Sc3BiS2 (space group Immm)
functional: DFT (LDA)
calculated band gap: 0.0 eV

LiInO2 (space group P6_3/mmc, hexagonal)
functional: DFT (r2SCAN)
calculated band gap: 2.4 eV
measured: LiInO2 (I41/amd): optical gap = 4.0 eV (from a Tauc plot, at an unstated temperature, by diffuse reflectance, on a powder)

CrW4NbTiTa (space group R-3m, rhombohedral), R-3m order with 100% unlike pairs
functional: OFR2
calculated band gap: 0.0 eV

Hf3S2Se2Te2 (space group P3m1)
functional: HSE12
remark: doubtful
calculated band gap: 0.3 eV